Relaxed structures from a DFT study of interstitial Fe in BN (F-43m)

They can include metastable forms and reference structures, such as a clean host or a free molecule. Learned potentials proposed many of the starting structures, and made any amorphous part.

A periodic cell (B64FeN64, charge +3, net moment 1 μB), relaxed in HSE06 with forces of up to 0.14 eV/Å left:
129
Lattice="-7.2194 0 7.2194 0 7.2194 7.2194 -7.2194 7.2194 0" pbc="T T T"
B -3.583 3.597 0.018
B -1.791 0.011 1.779
B -3.6 1.816 1.789
B -0.016 1.789 1.779
B -5.414 3.612 1.802
B -1.808 3.599 1.801
B -3.612 5.414 1.814
B -5.427 7.214 1.8
N -2.711 2.705 2.696
N -4.515 4.51 2.699
N -6.322 6.311 2.696
N -8.126 8.117 2.691
B -3.561 0.055 3.566
B -5.417 1.819 3.606
B -1.818 1.798 3.589
B -7.214 3.61 3.607
B -3.615 3.609 3.604
B -0.059 3.557 3.571
B -8.99 5.445 3.575
B -5.418 5.409 3.604
B -1.814 5.407 3.612
B -7.228 7.204 3.589
B -3.616 7.206 3.611
B -5.466 8.965 3.558
N -4.516 2.706 4.505
N -6.321 4.509 4.505
N -2.712 4.506 4.507
N -8.125 6.315 4.504
N -4.518 6.312 4.506
N -9.925 8.123 4.504
N -6.34 8.098 4.5
N -8.153 9.895 4.503
B -5.45 0.036 5.426
B -7.222 1.806 5.418
B -3.62 1.811 5.41
B -8.993 3.577 5.438
B -5.418 3.608 5.408
B -1.83 3.601 5.413
B -7.214 5.407 5.409
B -3.614 5.409 5.408
B -9.001 7.241 5.404
B -5.42 7.198 5.408
B -1.806 7.21 5.417
B -7.286 8.956 5.402
B -3.603 8.984 5.442
B -5.756 10.489 5.352
B -7.259 12.622 5.445
B -10.645 5.526 5.566
N -6.321 2.705 6.311
N -8.121 4.509 6.317
N -4.516 4.509 6.311
N -6.322 6.31 6.313
N -2.709 6.312 6.308
N -11.738 8.123 6.314
N -8.135 8.108 6.321
N -4.519 8.108 6.317
N -9.938 9.921 6.315
N -8.143 11.718 6.327
N -9.863 6.38 6.366
N -6.386 9.836 6.396
B -5.428 1.803 7.213
B -7.221 3.597 7.212
B -3.62 3.608 7.208
B -12.642 5.449 7.237
B -5.416 5.408 7.203
B -1.81 5.418 7.211
B -7.218 7.206 7.22
B -3.6 7.216 7.205
B -0.009 7.22 7.213
B -10.841 7.251 7.249
B -9.039 9.026 7.222
B -5.409 8.989 7.245
B -1.801 9.014 7.215
B -7.255 10.829 7.248
B -8.989 5.405 7.255
N -8.127 2.702 8.11
N -9.917 4.513 8.127
N -6.322 4.509 8.114
N -11.732 6.33 8.128
N -8.116 6.312 8.131
N -4.508 6.323 8.105
N -13.543 8.116 8.11
N -9.932 8.127 8.129
N -6.32 8.116 8.124
N -2.706 8.122 8.106
N -11.74 9.926 8.119
N -8.133 9.923 8.129
N -4.516 9.929 8.106
N -9.926 11.731 8.112
N -6.315 11.727 8.107
N -8.122 13.534 8.107
B -5.452 3.586 8.984
B -7.236 5.396 9.007
B -3.559 5.456 8.961
B -9.031 7.214 9.036
B -5.399 7.262 8.978
B -10.848 9.004 9.005
B -7.222 9.025 9.034
B -9.005 10.838 9.001
B -7.216 12.638 9.012
N -8.125 4.504 9.922
N -9.929 6.314 9.928
N -6.351 6.35 9.889
N -11.741 8.114 9.918
N -8.125 8.118 9.932
N -4.507 8.135 9.907
N -13.55 9.915 9.908
N -9.903 9.896 9.898
N -6.319 9.928 9.92
N -8.122 11.732 9.916
N -11.727 11.76 9.872
N -9.916 13.546 9.907
B -5.311 5.697 10.564
B -10.699 10.761 10.701
B -7.242 7.238 10.846
B -9.008 8.999 10.843
N -8.119 6.303 11.729
N -9.933 8.117 11.73
N -6.326 8.13 11.726
N -11.802 9.848 11.75
N -8.123 9.923 11.728
N -9.887 11.738 11.735
N -11.743 13.614 11.7
N -13.654 11.577 11.828
Fe -11.826 11.728 11.8
N -8.125 8.118 13.527
N -9.934 9.924 13.525
N -13.538 13.528 13.521
N -11.645 11.828 13.603

A periodic cell (B64FeN64, charge +2), relaxed in DD-RSH-CAM with forces of up to 0.20 eV/Å left:
129
Lattice="-7.2194 0 7.2194 0 7.2194 7.2194 -7.2194 7.2194 0" pbc="T T T"
B -3.59 3.595 0.026
B -5.426 5.435 0.024
B -0.014 1.792 1.789
B -1.81 3.6 1.803
B -3.612 5.412 1.811
B -5.425 7.213 1.801
N -2.713 2.705 2.7
N -4.516 4.51 2.7
N -6.32 6.311 2.7
N -8.127 8.116 2.697
B -3.593 0.029 3.585
B -5.418 1.812 3.605
B -1.816 1.799 3.597
B -3.617 3.607 3.605
B -0.044 3.579 3.578
B -9.001 5.43 3.589
B -5.418 5.408 3.606
B -1.815 5.41 3.608
B -7.226 7.208 3.596
B -3.614 7.209 3.608
B -5.446 8.979 3.572
N -4.517 2.704 4.506
N -6.322 4.508 4.506
N -2.712 4.508 4.505
N -8.122 6.316 4.505
N -4.517 6.314 4.504
N -9.929 8.122 4.505
N -6.331 8.107 4.5
N -8.139 9.911 4.501
B -5.444 0.028 5.425
B -3.618 1.808 5.409
B -8.995 3.581 5.432
B -5.417 3.608 5.409
B -1.821 3.605 5.409
B -7.216 5.408 5.41
B -3.615 5.41 5.407
B -0.035 5.421 5.435
B -9.007 7.237 5.404
B -5.419 7.205 5.407
B -1.81 7.213 5.418
B -7.261 8.983 5.4
B -3.599 8.99 5.435
B -5.628 10.634 5.424
B -10.702 5.499 5.608
N -6.321 2.704 6.31
N -8.119 4.506 6.318
N -4.515 4.51 6.311
N -6.321 6.313 6.31
N -2.713 6.312 6.309
N -11.738 8.123 6.315
N -8.129 8.116 6.31
N -4.516 8.112 6.314
N -9.932 9.923 6.311
N -8.136 11.727 6.318
N -9.875 6.369 6.359
N -6.369 9.872 6.356
B -5.426 1.803 7.213
B -7.22 3.599 7.214
B -3.616 3.607 7.207
B -8.996 5.406 7.247
B -5.417 5.41 7.206
B -1.81 5.417 7.213
B -10.839 7.245 7.244
B -7.219 7.213 7.212
B -3.606 7.215 7.212
B -0.01 7.22 7.219
B -9.033 9.025 7.213
B -5.408 9 7.235
B -1.803 9.012 7.221
B -7.246 10.836 7.238
N -8.126 2.702 8.114
N -9.918 4.509 8.127
N -6.324 4.508 8.112
N -11.735 6.325 8.127
N -8.121 6.314 8.12
N -4.514 6.32 8.107
N -13.542 8.117 8.113
N -9.931 8.122 8.119
N -6.319 8.122 8.113
N -2.71 8.118 8.114
N -11.738 9.921 8.113
N -8.126 9.925 8.115
N -4.514 9.923 8.117
N -9.926 11.73 8.108
N -6.321 11.73 8.117
N -8.126 13.533 8.114
B -5.44 3.589 8.991
B -7.245 5.403 8.998
B -3.587 5.436 8.984
B -9.031 7.214 9.027
B -5.41 7.248 8.988
B -1.802 7.222 9.012
B -10.842 8.998 8.998
B -7.22 9.026 9.023
B -3.608 9.026 9.018
B -9.004 10.835 8.995
B -5.417 10.828 9.024
B -7.221 12.636 9.019
N -8.131 4.506 9.916
N -9.93 6.315 9.923
N -6.367 6.359 9.873
N -11.739 8.111 9.914
N -8.126 8.119 9.922
N -4.515 8.127 9.912
N -13.546 9.918 9.914
N -9.889 9.881 9.878
N -6.321 9.925 9.92
N -11.732 11.741 9.853
N -8.121 11.729 9.916
N -9.928 13.535 9.918
B -5.487 5.584 10.673
B -10.701 10.711 10.703
B -7.248 7.241 10.835
B -9.004 8.996 10.835
B -7.215 10.827 10.826
N -8.128 6.314 11.728
N -9.928 8.115 11.728
N -6.329 8.127 11.725
N -11.758 9.847 11.724
N -8.119 9.917 11.727
N -13.625 11.686 11.748
Fe -11.748 11.731 11.745
N -9.861 11.716 11.729
N -11.76 13.611 11.703
B -7.222 9.022 12.635
N -8.126 8.118 13.53
N -9.929 9.921 13.532
N -13.54 13.533 13.529
N -11.676 11.786 13.619

A periodic cell (B64FeN64, charge +1, net moment 1 μB), relaxed in DD-RSH-CAM with forces of up to 0.13 eV/Å left:
129
Lattice="-7.2194 0 7.2194 0 7.2194 7.2194 -7.2194 7.2194 0" pbc="T T T"
B -0.01 1.794 1.791
B -1.807 3.606 1.801
B -3.61 5.414 1.809
B -5.421 7.21 1.798
N -2.71 2.707 2.696
N -4.515 4.51 2.7
N -6.324 6.309 2.697
N -8.129 8.115 2.696
B -3.591 0.055 3.592
B -5.419 1.818 3.602
B -1.814 1.802 3.6
B -3.612 3.608 3.602
B -0.044 3.58 3.585
B -9.012 5.421 3.597
B -5.42 5.409 3.602
B -1.808 5.408 3.608
B -7.231 7.203 3.598
B -3.613 7.204 3.605
B -5.439 8.956 3.572
N -4.516 2.709 4.505
N -6.322 4.509 4.506
N -2.712 4.507 4.506
N -8.127 6.314 4.506
N -4.517 6.308 4.505
N -9.919 8.136 4.505
N -6.34 8.092 4.5
N -8.146 9.903 4.502
B -5.435 0.046 5.414
B -3.615 1.812 5.412
B -9.008 3.589 5.424
B -5.421 3.607 5.411
B -1.819 3.602 5.412
B -7.222 5.407 5.41
B -3.613 5.409 5.411
B -9.009 7.238 5.408
B -5.422 7.2 5.409
B -1.805 7.208 5.414
B -7.26 8.98 5.404
B -3.613 8.974 5.422
B -5.645 10.589 5.351
B -7.249 12.616 5.43
B -10.739 5.52 5.589
N -6.323 2.706 6.313
N -8.122 4.508 6.319
N -4.517 4.508 6.311
N -6.322 6.309 6.312
N -2.709 6.31 6.311
N -11.736 8.134 6.321
N -8.127 8.115 6.315
N -4.518 8.101 6.32
N -9.934 9.925 6.315
N -8.14 11.723 6.326
N -9.874 6.374 6.353
N -6.361 9.864 6.355
B -5.424 1.805 7.217
B -10.818 3.616 7.235
B -7.225 3.603 7.215
B -3.616 3.608 7.214
B -12.631 5.433 7.238
B -9.001 5.412 7.243
B -5.418 5.409 7.211
B -1.81 5.41 7.216
B -10.834 7.246 7.242
B -7.218 7.212 7.216
B -3.609 7.212 7.213
B -0.004 7.214 7.211
B -9.031 9.025 7.216
B -5.412 9.002 7.231
B -1.81 9.018 7.213
B -7.24 10.828 7.232
N -8.127 2.702 8.112
N -9.912 4.512 8.131
N -6.326 4.509 8.113
N -11.733 6.332 8.131
N -8.117 6.316 8.124
N -4.513 6.321 8.109
N -13.543 8.115 8.112
N -9.927 8.124 8.121
N -6.319 8.121 8.116
N -2.71 8.12 8.111
N -11.738 9.921 8.116
N -8.125 9.922 8.119
N -4.515 9.927 8.11
N -9.924 11.729 8.112
N -6.322 11.729 8.113
N -8.125 13.532 8.111
B -5.435 3.597 8.999
B -7.233 5.406 9.009
B -3.589 5.429 8.991
B -9.027 7.214 9.028
B -1.804 7.22 9.013
B -5.409 7.251 8.992
B -10.838 9.001 9.005
B -7.22 9.025 9.025
B -3.61 9.034 9.01
B -9.011 10.828 9.005
B -5.417 10.831 9.017
B -7.222 12.631 9.015
N -11.728 11.746 9.844
N -8.129 4.506 9.914
N -9.926 6.312 9.924
N -6.35 6.356 9.888
N -11.737 8.097 9.905
N -8.124 8.117 9.924
N -4.511 8.144 9.903
N -13.544 9.913 9.914
N -9.9 9.884 9.89
N -6.321 9.929 9.918
N -8.123 11.728 9.915
N -9.929 13.54 9.92
B -5.392 5.628 10.674
B -10.732 10.712 10.745
B -7.239 7.237 10.836
B -9.01 8.998 10.833
B -7.22 10.828 10.825
N -8.123 6.31 11.727
N -9.923 8.103 11.726
N -6.334 8.14 11.725
N -11.764 9.775 11.707
N -8.122 9.918 11.727
N -9.86 11.71 11.726
N -11.741 13.687 11.7
N -13.666 11.639 11.77
Fe -11.787 11.734 11.763
B -7.226 9.027 12.632
N -8.126 8.117 13.528
N -9.939 9.922 13.524
N -13.534 13.53 13.52
N -11.657 11.819 13.643

A periodic cell (B64FeN64, net moment 2 μB), relaxed in DD-RSH-CAM with forces of up to 0.15 eV/Å left:
129
Lattice="-7.2194 0 7.2194 0 7.2194 7.2194 -7.2194 7.2194 0" pbc="T T T"
B -1.795 1.801 0.006
B -3.601 3.608 0.006
B -5.63 6.943 1.713
B -3.599 1.803 1.808
B -3.64 5.379 1.82
B -9.018 7.212 1.807
B -7.227 9.012 1.818
N -2.696 2.705 2.705
N -4.509 4.479 2.734
N -8.117 8.115 2.712
N -6.365 6.267 2.758
B -5.403 1.8 3.612
B -7.203 3.598 3.618
B -3.602 3.606 3.614
B -9.012 5.412 3.614
B -5.4 5.394 3.632
B -10.814 7.218 3.608
B -7.215 7.219 3.625
B -9.008 9.027 3.605
B -5.416 9.048 3.669
N -4.496 2.712 4.503
N -6.304 4.501 4.523
N -2.7 4.518 4.506
N -8.1 6.309 4.507
N -4.501 6.319 4.516
N -9.898 8.123 4.495
N -6.31 8.123 4.522
N -8.111 9.93 4.508
B -3.58 1.83 5.378
B -9.008 3.602 5.428
B -5.395 3.612 5.414
B -1.795 3.617 5.41
B -7.199 5.407 5.423
B -3.599 5.417 5.414
B -8.968 7.218 5.38
B -5.4 7.219 5.416
B -7.196 9.022 5.407
N -11.68 8.139 6.218
N -6.315 2.714 6.309
N -8.103 4.5 6.32
N -4.498 4.512 6.318
N -9.87 6.266 6.261
N -6.296 6.311 6.316
N -2.699 6.315 6.317
N -8.068 8.124 6.281
N -4.499 8.121 6.32
N -9.909 9.935 6.312
N -6.307 9.925 6.317
N -8.116 11.729 6.311
B -10.551 7.306 7.004
B -5.446 1.846 7.178
B -7.213 3.611 7.232
B -8.995 5.393 7.227
B -5.401 5.413 7.223
B -7.193 7.213 7.212
B -3.599 7.217 7.221
B -0.03 7.197 7.194
B -8.957 9.036 7.197
B -5.405 9.023 7.221
B -10.807 10.846 7.231
B -7.218 10.814 7.221
B -9.022 12.626 7.217
B -5.43 12.573 7.207
N -9.709 8.053 7.979
N -8.113 2.704 8.127
N -9.92 4.507 8.123
N -6.313 4.519 8.128
N -8.081 6.289 8.116
N -4.5 6.315 8.124
N -13.628 8.076 8.102
N -6.304 8.118 8.121
N -2.696 8.118 8.123
N -8.102 9.929 8.119
N -4.503 9.921 8.124
N -9.912 11.734 8.127
N -6.344 11.686 8.118
N -8.13 13.515 8.118
N -11.866 6.105 8.188
Fe -11.604 7.996 8.247
N -11.739 10.025 8.164
B -9.018 3.611 9.028
B -5.431 3.647 9.046
B -7.206 5.412 9.024
B -8.981 7.206 8.987
B -5.405 7.217 9.027
B -7.21 9.019 9.026
B -9 10.834 9.025
B -5.415 10.811 9.031
B -10.819 12.636 9.031
B -7.248 12.585 9.026
B -10.905 9.243 9.296
N -8.118 4.517 9.924
N -9.937 6.336 9.906
N -6.307 6.318 9.928
N -8.108 8.12 9.924
N -4.5 8.118 9.928
N -13.535 9.929 9.933
N -6.308 9.914 9.932
N -11.724 11.747 9.946
N -8.117 11.718 9.935
N -9.915 13.533 9.929
N -9.865 9.983 9.975
N -11.649 8.269 10.137
B -7.218 3.614 10.83
B -9.028 5.427 10.817
B -7.213 7.217 10.828
B -12.628 12.639 10.837
B -10.805 7.259 10.865
B -8.994 9.019 10.851
B -10.819 10.865 10.879
N -8.118 6.317 11.725
N -6.306 8.116 11.73
N -8.101 9.923 11.741
N -13.531 11.733 11.731
N -9.909 11.736 11.744
N -11.717 13.53 11.727
N -9.889 8.127 11.763
N -11.726 9.962 11.776
B -7.215 5.413 12.626
B -9.012 7.22 12.638
B -7.212 9.013 12.633
B -12.624 10.836 12.649
B -10.82 12.619 12.63
B -12.615 14.426 12.618
B -10.814 9.033 12.652
N -8.12 8.114 13.53
N -9.912 9.927 13.548
N -11.724 11.72 13.532
N -13.531 13.527 13.526

A periodic cell (B64FeN64, charge -1, net moment 1 μB), relaxed in DD-RSH-CAM with forces of up to 0.10 eV/Å left:
129
Lattice="-7.2194 0 7.2194 0 7.2194 7.2194 -7.2194 7.2194 0" pbc="T T T"
B -0.132 0.131 0.133
B -5.66 5.62 0.24
B -1.842 0.016 1.843
B -3.618 1.826 1.796
B -7.262 5.423 1.842
B -3.623 5.421 1.801
B -5.427 7.251 1.83
N -2.709 2.724 2.707
N -4.516 4.518 2.706
N -6.329 6.327 2.721
N -8.13 8.142 2.721
B -3.571 0.009 3.571
B -1.796 1.825 3.618
B -3.608 3.619 3.609
B -5.417 5.418 3.61
B -1.799 5.421 3.624
B -7.226 7.23 3.616
N -4.507 2.713 4.506
N -6.314 4.511 4.51
N -2.706 4.518 4.515
N -8.119 6.316 4.508
N -4.511 6.317 4.51
N -9.91 8.136 4.503
N -6.312 8.12 4.505
N -8.112 9.937 4.513
B -5.281 0.06 5.279
B -7.211 1.798 5.422
B -5.41 3.607 5.412
B -7.219 5.413 5.412
B -3.608 5.418 5.418
B -9.021 7.22 5.41
B -5.411 7.223 5.412
B -1.828 7.25 5.428
B -10.813 9.033 5.412
B -7.211 9.032 5.409
B -9.021 10.831 5.42
B -0.223 5.616 5.654
N -6.313 2.707 6.313
N -8.115 4.507 6.31
N -4.51 4.511 6.313
N -9.919 6.302 6.305
N -6.312 6.314 6.311
N -2.72 6.326 6.328
N -11.714 8.129 6.296
N -8.114 8.118 6.309
N -4.506 8.121 6.311
N -9.92 9.924 6.31
N -6.297 9.922 6.296
N -8.177 11.718 6.351
B -9.039 1.832 7.22
B -5.421 1.799 7.212
B -7.22 3.61 7.221
B -9.024 5.411 7.217
B -5.411 5.413 7.219
B -10.85 7.2 7.202
B -7.214 7.218 7.215
B -3.615 7.23 7.226
B -9.018 9.014 7.212
B -5.409 9.032 7.211
B -10.825 10.82 7.213
B -7.21 10.836 7.212
B -1.838 5.423 7.262
N -8.13 2.728 8.128
N -9.933 4.523 8.114
N -6.311 4.507 8.114
N -8.114 6.312 8.113
N -4.509 6.316 8.117
N -9.922 8.104 8.106
N -6.31 8.118 8.113
N -2.722 8.142 8.129
N -11.722 9.91 8.101
N -8.111 9.914 8.11
N -4.515 9.938 8.11
N -9.93 11.72 8.12
N -11.761 6.358 8.167
N -13.559 8.177 8.161
N -6.355 11.717 8.182
N -8.214 13.57 8.213
B -7.22 1.833 9.04
B -9.028 3.631 9.028
B -7.216 5.411 9.024
B -9.017 7.208 9.018
B -5.409 7.22 9.021
B -10.819 9.005 9.007
B -7.211 9.014 9.018
B -12.619 10.808 9.004
B -9.012 10.815 9.013
B -5.42 10.831 9.024
B -10.812 12.625 9.01
N -8.116 4.522 9.93
N -9.923 6.314 9.923
N -6.307 6.303 9.916
N -11.723 8.114 9.919
N -8.107 8.104 9.921
N -4.505 8.136 9.908
N -13.53 9.905 9.898
N -9.899 9.899 9.898
N -6.312 9.923 9.92
N -11.677 11.703 9.865
N -8.122 11.72 9.93
N -9.92 13.54 9.918
B -12.595 12.574 10.736
B -10.822 7.214 10.824
B -12.616 9.002 10.803
B -9.005 9.005 10.82
B -5.411 9.033 10.814
B -14.402 10.824 10.817
B -10.791 10.793 10.792
B -7.212 10.82 10.826
B -9.009 12.625 10.813
B -7.201 7.2 10.85
N -13.372 11.549 11.543
N -11.615 13.549 11.609
N -9.918 8.113 11.723
N -6.298 8.13 11.713
N -11.669 9.834 11.667
N -8.102 9.909 11.721
N -9.865 11.703 11.675
N -8.163 6.356 11.76
B -12.54 10.711 12.538
B -10.801 9.002 12.617
B -9.002 10.807 12.621
B -10.733 12.571 12.593
Fe -12.853 12.746 12.872
N -11.541 11.541 13.363
N -9.896 9.903 13.529
N -8.162 8.175 13.558
N -13.888 13.595 13.891
B -10.815 10.822 14.402

A periodic cell (B64FeN64, charge -2), relaxed in DD-RSH-CAM with forces of up to 0.15 eV/Å left:
129
Lattice="-7.2194 0 7.2194 0 7.2194 7.2194 -7.2194 7.2194 0" pbc="T T T"
B -5.531 7.048 1.656
B -3.606 1.81 1.801
B -3.637 5.367 1.806
B -9.016 7.219 1.801
N -2.703 2.708 2.701
N -4.519 4.488 2.727
N -6.349 6.293 2.716
N -8.117 8.121 2.7
B -5.411 1.808 3.61
B -1.796 1.809 3.604
B -7.213 3.61 3.612
B -3.611 3.613 3.614
B -9.015 5.413 3.611
B -5.406 5.425 3.604
B -10.82 7.222 3.61
B -7.209 7.216 3.606
B -5.456 9.071 3.668
N -4.506 2.711 4.504
N -6.31 4.51 4.514
N -2.704 4.506 4.518
N -8.109 6.314 4.501
N -4.513 6.326 4.52
N -9.914 8.127 4.5
N -6.331 8.129 4.524
N -8.119 9.932 4.503
B -7.207 1.808 5.417
B -3.601 1.822 5.402
B -9.012 3.612 5.415
B -5.408 3.608 5.418
B -1.808 3.62 5.408
B -10.819 5.415 5.416
B -7.209 5.412 5.411
B -3.607 5.42 5.409
B -12.621 7.223 5.415
B -8.996 7.218 5.399
B -5.413 7.225 5.409
B -7.207 9.021 5.403
N -6.303 2.703 6.32
N -8.108 4.506 6.312
N -4.506 4.515 6.314
N -9.9 6.297 6.277
N -6.304 6.315 6.309
N -2.704 6.322 6.314
N -11.71 8.145 6.28
N -8.07 8.132 6.267
N -4.507 8.128 6.314
N -6.314 9.93 6.312
N -9.917 9.951 6.297
N -8.123 11.736 6.31
B -10.673 7.346 7.103
B -9.015 1.809 7.216
B -10.824 3.615 7.214
B -7.206 3.605 7.217
B -9.021 5.415 7.216
B -5.408 5.414 7.214
B -1.804 5.414 7.214
B -7.207 7.218 7.201
B -3.606 7.224 7.214
B -12.6 8.998 7.248
B -5.412 9.03 7.215
B -8.97 9.06 7.185
B -10.826 10.828 7.227
B -7.226 10.821 7.222
B -5.442 12.582 7.174
N -9.68 8.094 7.902
N -8.114 2.706 8.116
N -9.922 4.5 8.109
N -6.312 4.518 8.118
N -11.916 6.087 8.105
N -8.081 6.288 8.102
N -4.506 6.32 8.118
N -13.568 8.105 8.093
N -6.31 8.124 8.114
N -2.702 8.124 8.117
N -8.103 9.944 8.115
N -4.509 9.928 8.117
N -11.748 9.968 8.136
N -9.923 11.736 8.12
N -6.356 11.688 8.108
N -8.126 13.532 8.114
Fe -10.949 7.35 8.939
B -9.018 3.613 9.018
B -5.425 3.624 9.026
B -7.211 5.408 9.015
B -8.964 7.215 8.98
B -5.412 7.223 9.021
B -14.429 9.017 9.019
B -7.217 9.029 9.021
B -9.018 10.829 9.028
B -5.423 10.827 9.023
B -10.824 12.634 9.025
B -7.229 12.613 9.023
B -10.962 9.161 9.2
N -8.105 4.502 9.921
N -6.309 6.321 9.921
N -8.104 8.13 9.918
N -4.506 8.124 9.923
N -13.557 9.948 9.929
N -6.313 9.924 9.926
N -9.9 9.973 9.95
N -11.729 11.744 9.93
N -8.122 11.727 9.927
N -9.92 13.539 9.923
N -9.831 6.229 9.978
N -11.711 8.358 10.181
B -7.224 3.618 10.819
B -9.01 5.409 10.832
B -5.412 5.421 10.831
B -7.216 7.225 10.825
B -9.018 9.027 10.822
B -10.836 7.284 10.884
B -10.821 10.848 10.853
N -8.105 6.323 11.735
N -6.308 8.125 11.727
N -8.107 9.93 11.733
N -13.536 11.739 11.725
N -9.915 11.742 11.735
N -11.723 13.54 11.727
N -9.89 8.141 11.76
N -11.737 9.981 11.781
B -7.221 5.425 12.623
B -9.011 7.229 12.632
B -10.821 9.044 12.639
B -12.625 10.843 12.643
N -8.119 8.125 13.529
N -9.915 9.932 13.539
N -11.73 11.717 13.514
N -13.55 13.532 13.506
B -7.227 7.218 14.419

A periodic cell (B64FeN64, charge +4), relaxed in DD-RSH-CAM with forces of up to 0.10 eV/Å left:
129
Lattice="-7.2194 0 7.2194 0 7.2194 7.2194 -7.2194 7.2194 0" pbc="T T T"
B -1.795 1.792 0.013
B -0.081 0.068 0.078
B -3.533 3.532 0.067
B -5.659 5.535 0.385
B -1.817 0.018 1.813
B -3.592 1.817 1.789
B -0.013 1.819 1.817
B -5.405 3.591 1.835
B -1.792 3.597 1.819
B -3.601 5.39 1.835
B -7.281 5.428 1.872
B -5.449 7.259 1.856
N -2.7 2.712 2.706
N -4.515 4.51 2.708
N -6.333 6.322 2.72
N -8.122 8.129 2.71
B -3.539 0.083 3.522
B -5.397 1.874 3.544
B -1.79 1.818 3.595
B -7.219 3.611 3.613
B -3.6 3.624 3.606
B -0.051 3.561 3.559
B -8.997 5.424 3.594
B -5.417 5.414 3.624
B -1.819 5.409 3.612
B -7.223 7.228 3.623
B -3.615 7.207 3.615
B -5.419 9.003 3.604
N -4.507 2.721 4.494
N -6.321 4.509 4.509
N -2.71 4.512 4.509
N -8.121 6.314 4.508
N -4.516 6.314 4.51
N -9.911 8.135 4.496
N -6.319 8.12 4.51
N -8.11 9.939 4.51
B -5.268 0.408 5.142
B -7.237 1.836 5.426
B -3.566 1.857 5.376
B -8.961 3.549 5.433
B -5.416 3.624 5.414
B -1.828 3.602 5.409
B -7.207 5.414 5.415
B -3.618 5.415 5.415
B -8.996 7.225 5.391
B -5.415 7.212 5.415
B -1.823 7.218 5.422
B -7.219 9.01 5.409
B -3.597 8.987 5.414
B -5.377 10.69 5.397
B -0.147 5.393 5.453
B -10.449 5.157 5.552
N -6.32 2.71 6.313
N -8.108 4.497 6.321
N -4.516 4.511 6.312
N -9.912 6.284 6.307
N -6.318 6.314 6.312
N -2.713 6.315 6.318
N -11.744 8.133 6.284
N -8.128 8.115 6.305
N -4.51 8.117 6.314
N -9.935 9.922 6.308
N -6.313 9.915 6.313
N -8.17 11.696 6.328
B -5.443 1.833 7.228
B -7.208 3.608 7.23
B -3.625 3.612 7.214
B -5.415 5.415 7.212
B -1.845 5.411 7.233
B -10.839 7.205 7.212
B -7.217 7.214 7.206
B -3.613 7.216 7.216
B -9.036 9.01 7.206
B -5.411 9.007 7.216
B -7.25 10.799 7.216
B -8.973 5.379 7.261
N -8.117 2.708 8.127
N -9.913 4.5 8.136
N -6.317 4.511 8.118
N -11.762 6.308 8.139
N -8.125 6.31 8.113
N -4.514 6.32 8.115
N -13.55 8.135 8.135
N -9.952 8.097 8.097
N -6.323 8.125 8.107
N -2.706 8.124 8.121
N -11.744 9.92 8.113
N -8.138 9.912 8.111
N -4.509 9.929 8.119
N -9.94 11.725 8.121
N -6.356 11.685 8.187
N -8.157 13.539 8.153
B -5.422 3.61 9.011
B -7.227 5.41 9.002
B -3.612 5.418 9.004
B -9.037 7.205 9.015
B -5.419 7.233 8.982
B -10.845 9.014 9.013
B -7.231 9.016 9.009
B -9.04 10.818 9.017
N -8.109 4.514 9.938
N -9.933 6.307 9.921
N -6.348 6.33 9.88
N -11.739 8.115 9.923
N -8.137 8.113 9.912
N -4.507 8.156 9.886
N -13.536 9.94 9.939
N -9.937 9.912 9.912
N -6.325 9.931 9.913
N -11.734 11.737 9.912
N -8.136 11.724 9.931
N -9.928 13.539 9.924
B -5.435 5.449 10.682
B -7.249 7.214 10.799
B -9.034 9.01 10.821
B -10.835 10.799 10.802
N -11.814 13.701 11.52
N -8.133 6.317 11.737
N -9.924 8.11 11.727
N -6.362 8.185 11.691
N -11.719 9.885 11.701
N -8.118 9.915 11.725
N -9.869 11.695 11.689
N -13.447 11.822 11.82
Fe -12.363 12.936 12.908
N -8.121 8.122 13.541
N -9.897 9.895 13.543
N -11.581 11.541 13.456
N -13.748 13.439 13.71
